First-principles data

DFT (PBEsol) run on Li-In compound Li3In (Fm-3m, #225), in the Li3Hg lattice finished: C44 = 31.47 GPa, Hill-averaged Poisson ratio = 0.272, longitudinal wave speed cL in a polycrystal = 4.104 km s⁻¹, isotropic aggregate VS = 2.298 km s⁻¹, elastic-constant Debye temperature TD = 297.7 K
MACE-MPA-0 (machine-learned potential) run on Zr2InBiTe2 (P-4m2) finished: C44 = 40.97 GPa, Hill-averaged Poisson ratio = 0.302
PET-OMAD-S (machine-learned potential) run on MoWSi2C4 (P3m1, #156) finished: C44 = 55.05 GPa
GFN1-xTB (tight binding) run on InGaN2 (P3m1) finished: C44 = 31.31 GPa, Hill-averaged Poisson ratio = 0.309, theoretical Vickers hardness (Hv, empirical model) = 5.687 GPa, longitudinal wave speed cL in a polycrystal = 4.812 km s⁻¹, isotropic aggregate VS = 2.528 km s⁻¹, elastic-constant Debye temperature TD = 341.5 K
r2SCAN+rVV10 run on L12 Ru3Nb (Pm-3m, #221) finished: C44 = 185.9 GPa, Hill-averaged Poisson ratio = 0.296, longitudinal wave speed cL in a polycrystal = 6.507 km s⁻¹, isotropic aggregate VS = 3.502 km s⁻¹, elastic-constant Debye temperature TD = 477.8 K
MACE-MPA-0 (machine-learned potential) run on Pd-Fe-Co-Ni compound PdFeCo3Ni3 (P4mm, #99) finished: C44 = 122.9 GPa, Hill-averaged Poisson ratio = 0.292, longitudinal wave speed cL in a polycrystal = 5.827 km s⁻¹, isotropic aggregate VS = 3.160 km s⁻¹, elastic-constant Debye temperature TD = 461.9 K
MACE-MPA-0 (machine-learned potential) run on Pb2Ge5C (P3m1) finished: C44 = 15.79 GPa
MACE-MPA-0 (machine-learned potential) run on stishovite (SiO2) finished: C44 = 226.6 GPa, Hill-averaged Poisson ratio = 0.210, longitudinal wave speed cL in a polycrystal = 11.60 km s⁻¹, isotropic aggregate VS = 7.028 km s⁻¹, elastic-constant Debye temperature TD = 1150 K [lab value: C44 = 252 GPa (stishovite (rutile structure), 298 K), Poisson's ratio = 0.217 (stishovite), longitudinal speed of sound = 11.78 km/s (stishovite, polycrystal, 298 K, ultrasonic interferometry), transverse speed of sound = 7.36 km/s (stishovite, 298 K, isotropic average from elastic moduli), Debye temperature = 1183 K (single crystal, from elastic constants, mean sound speed from measured single-crystal elastic constants)]
MACE-MPA-0 (machine-learned potential) run on hafnium vanadium nitride (HfVN2) (P4/mmm, #123) finished: C44 = 82.78 GPa, Hill-averaged Poisson ratio = 0.307, longitudinal wave speed cL in a polycrystal = 6.107 km s⁻¹, isotropic aggregate VS = 3.224 km s⁻¹, elastic-constant Debye temperature TD = 490.3 K
SevenNet-l3i5 (machine-learned potential) run on Sn2SiGe3 (P3m1, #156) finished: C44 = 15.99 GPa
DFT (PBEsol) run on bcc Na finished: C44 = 6.32 GPa, Hill-averaged Poisson ratio = 0.341 [lab value: C44 = 4.19 GPa (cubic, single crystal, 299 K), Poisson's ratio = 0.315 (bcc, 90 K)]
DFT (PBEsol) run on indium gallium arsenide (InGaAs2) (P3m1, #156) finished: C44 = 25.93 GPa